Calculated properties

formula  space group  case  observed  method  remark  result
GaLuO3  I4/mcm, No. 140  -  -  MACE-MPA-0 (machine-learned potential)  without LO-TO splitting  ω_max(Γ) 763 cm⁻¹
cubic germanium monotelluride  -  -  volume 26.81 Å³/atom (diffraction)  SCAN  -  cell volume per atom 26 Å³ per atom
Ge2NiRu  P4/mmm, No. 123  +1.5% biaxial strain in the (001) plane  -  PBE  -  calculated band gap E_g 0.0 eV
MgO4PtTi  Imma, No. 74  -2% uniaxial strain along [001]  -  PBEsol  -  longest Mg bond length in the first coordination shell 2.046 angstrom; avg. transverse strain ε_T 0.679 %
zirconium(IV) chloride (ZrCl4)  P2/c, No. 13  -  -  PBE+D3(BJ)  doubtful  hole effective mass (harmonic mean over directions) 1.852 mₑ
MoTe2  -  sheet  -  PBEsol  -  mean distance to the closest neighbouring atom 2.706 angstrom; separation of the outermost nuclei along the surface normal 3.611 angstrom; unit-cell parameter a 3.491 angstrom; average nearest-neighbor distance at the 3-coordinate Te site 2.706 angstrom
1T-TaSe2  P-3m1  -  -  r2SCAN+rVV10  doubtful: it includes the strain energy of another functional's geometry  energy relative to the 2H phase 21.60 meV per atom
MoNbSe3Te  P3m1, No. 156  +0.8% biaxial strain in the (0001) plane  -  r2SCAN  -  DOS near E_F (about ±0.2 eV) 0.558 states/eV per atom
BaO6PbZr2  Pmm2, No. 25  -  -  r2SCAN  -  unit-cell parameter a 4.189 angstrom; unit cell dimension b 8.370 angstrom; lattice constant c 4.222 angstrom; D_calc 6.989 g/cm3; mean distance to the closest neighbouring atom 2.191 angstrom; shortest Ba–X distance (X in the first shell) 2.886 angstrom
monoclinic lithium metazirconate  C2/c, No. 15  -  a = 5.427, b = 9.031, c = 5.423 Å (powder X-ray diffraction, on the paper's own axes), density 4150 kg/m³ (298 K, theoretical density)  PBE  -  unit-cell parameter a 5.446 angstrom; unit cell dimension b 9.077 angstrom; lattice constant c 5.451 angstrom; D_calc 4.089 g/cm3; mean distance to the closest neighbouring atom 2.083 angstrom; conventional unit-cell parameter β 112.6 degrees
lead zirconium oxide (PbZrO3)  Amm2, No. 38  -  -  HSE06  -  calculated band gap E_g 3.7 eV
AuLiZn2  Fm-3m, No. 225  on the lattice of AuScZn2  -  vdW-DF-cx  -  bulk modulus K 57 GPa
AlBN2  P-4m2, No. 115  -1% biaxial strain in the (100) plane  -  PBEsol+D3  -  cell volume per atom 8 Å³ per atom
MoSTe  P3m1  -1% biaxial strain in the (0001) plane  -  PBE+D3(BJ)  -  cell volume per atom 20 Å³ per atom
GaTe  P63/mmc  on the lattice of GaSe  -  LDA  -  DOS near E_F (about ±0.2 eV) 0.045 states/eV per atom
zinc-blende ZnO  -  -1.5% biaxial strain in the (111) plane  unstrained ZnO (phase not stated): density 5.68 g/cm³ (single crystal, hexagonal, class 6mm); unstrained ZnO (zinc-blende, F-43m): a = 4.47 Å  PBE  -  unit-cell parameter a 4.585 angstrom; D_calc 5.609 g/cm3; mean distance to the closest neighbouring atom 1.985 angstrom; shortest O–X distance (X in the first shell) 1.985 angstrom; longest O bond length in the first coordination shell 1.988 angstrom; ε_⊥ (normal to the (111) plane) 1.212 %
FeGaHo  Pnma, No. 62  -  -  PBE  -  cell volume per atom 18 Å³ per atom
ordered PbS0.25Se0.75  Pmm2, No. 25  started as Pmm2  -  rev-vdW-DF2  -  cell volume per atom 29 Å³ per atom
HgI4Na2  I-4, No. 82  +2% biaxial strain in the (001) plane  -  PBEsol  -  CBM effective mass 0.39 mₑ
CrTiCN  P4/mmm  -  -  PW91  not the ground state  DOS near E_F (about ±0.2 eV) 0.586 states/eV per atom; avg. Fermi velocity v_F 3.401 10⁵ m/s; spin polarization ratio near the Fermi energy 45.95 %; largest single-site spin moment (m_max) 1.817 μ_B
AgLiP2S6  C2, No. 5  -  -  PW91  -  calculated band gap E_g 1.2 eV
magnesium zirconium trioxide (MgZrO3)  P4mm, No. 99  -  -  MACE-MPA-0 (machine-learned potential)  -  formation energy per atom -2.9 eV per atom
silicon dioxide (SiO2)  I4/mmm, No. 139  at 6 GPa  SiO2 (P3121) at ambient pressure: volume 12.56 Å³/atom (diffraction)  PET-OMAD-S (machine-learned potential)  -  cell volume per atom 17 Å³ per atom
Be6CaCdS8  P-42m, No. 111  -  -  PBE  -  cell volume per atom 18 Å³ per atom